Calculated properties

Crystal; Space group; System; Theory; Remark; Result; measured
Na2AuP; Cmcm, orthorhombic; -; PET-MAD-S 1.6 (machine-learned potential); without LO-TO splitting; highest optical phonon frequency at Γ 345 cm-1; -
SiGe3; P-4m2; -; PBEsol+SOC; -; heat of formation 0.02 eV/atom; -
cubic BaTiO3; Pm-3m, cubic; -2.4% isotropic strain within the (001) plane; PBEsol; without LO-TO splitting; highest optical phonon frequency at Γ 509 cm-1; unstrained BaTiO3 (P4mm): highest zone-centre phonon 515 cm⁻¹ (single crystal, Raman)
MnFeGaAs; P21, monoclinic; +0.75% isotropic strain within the (010) plane; r²SCAN; -; magnetic moment 1.05 μB/atom; -
H2CdGeO4; Pm; -; PBEsol; -; "hole effective mass (harmonic mean over directions) 1.500 m₀; isotropic shear modulus μ (Hill approximation) 61.23 GPa; Young's modulus (Voigt–Reuss–Hill average) 160.0 GPa; Poisson's ratio νH in the Hill approximation 0.307; longitudinal acoustic velocity (polycrystalline average) 6.132 km/s"; -
Cr9Ag2CuO16; P-4m2, tetragonal; -; PBE+U; -; "unit cell dimension a 6.021 angstrom; lattice constant c 8.826 angstrom"; -
C54 TiSi2; -; -2.4% isotropic strain within the (010) plane; PBEsol; -; cell volume per atom 13.3 A^3/atom; unstrained TiSi2 (Fddd): volume 14.14 Å³/atom (diffraction)
CoNi3Si8; R-3m, rhombohedral; +0.5% isotropic strain within the (0001) plane; PET-MAD-S 1.6 (machine-learned potential); -; "strain energy Es 0.636 meV/atom; ⟨σ∥⟩ (tension positive) 1.611 GPa"; -